| formula | symmetry | system | method | calculated energy band gap [eV] | lab value |
|---|---|---|---|---|---|
| RbPbTlBr6 | P312 | +1.5% biaxial strain in the (11-20) plane | evGW0@r²SCAN | 3.7 | - |
| B2LuRu3 | P6/mmm, no. 191 | - | GGA-PBEsol | 0.0 | band gap 0 eV (a metal, no gap) |